Computed values

When Hf₆Se₅S (P6̄2m) is calculated with PET-MAD-S 1.6 (machine-learned potential), the V/N is 18.8 Å³/atom. We ran HSE06 on gallium aluminum nitride (GaAl₂N₃) (P3̄m1) (under an applied pressure of 4 GPa) and found that its calculated band-gap energy is 4.44 eV. In experiments on GaAl2N3 (alloy, P63mc), the band gap is 4.87 eV (film, optical transmittance and reflectance). When Sr2CaPt3Si6 (C2/m) is calculated with SevenNet-0 (machine-learned potential), the arithmetic mean of the Voigt and Reuss shear moduli is 16.84 GPa, the E_VRH is 47.65 GPa, the polycrystalline Poisson's ratio ν (Hill average) is 0.415, the isotropic aggregate VP is 4.156 km s⁻¹, the transverse sound velocity vt of the polycrystalline aggregate is 1.585 km s⁻¹ and the Debye temperature ΘD from the average sound velocity is 197.2 K. When HfGeN2O (I4mm) is calculated with r2SCAN, the D_calc is 6.446 g/cm^3, the mean distance to the closest neighbouring atom is 1.891 Å, the lattice parameter a is 3.817 Å, the c is 10.44 Å and the mean Ge-site bond distance (CN = 5) is 1.960 Å. We ran r2SCAN+D4 on cadmium zinc selenide (Cd₃Zn₄Se₇) (R3m) and found that its calculated lowest direct bandgap is 1.234 eV. We ran optB86b-vdW on nickel indium germanide (Ni₃In₂Ge) (P6/mmm) (-2.4% isotropic strain within the (112̄0) plane) and found that its DOS near EF (about ±0.2 eV) is 0.544 states/eV per atom. We ran SevenNet-l3i5 (machine-learned potential) on yttrium cobalt phosphide (YCo₂P₂) (I4/mmm) and found that its incompressibility is 152 GPa. When Sr3Se2Te (P-3m1) is calculated with LDA, the mh* (harmonic average over directions) is 0.401 m₀, the arithmetic mean of the Voigt and Reuss shear moduli is 28.58 GPa, the E_VRH is 71.02 GPa, the C11 is 81.62 GPa and the C12 is 23.36 GPa. When intermetallic VPd₂Au (P4/mmm) (uniaxially strained by -1.5% along [100]) is calculated with TM (remark: doubtful), the E_strained − E_unstrained is 2.985 meV per atom. We ran PBEsol on Ti2Co (I4/mmm) (at 8 GPa) and found that its V/N is 13.1 Å³/atom. In the lab, Ti2Co (Fd-3m) at ambient pressure shows a volume of 12.70 Å³/atom (diffraction). When intermetallic Ta₂WMo₂ (I4mm) is calculated with mBEEF (remark: doubtful: it includes the strain energy of another functional's geometry), the heat of formation is -0.17 eV/atom. When ordered NiMo₀.₅W₀.₅Ge₂Si₂ (C222) is calculated with PBEsol, the heat of formation is 0.03 eV/atom.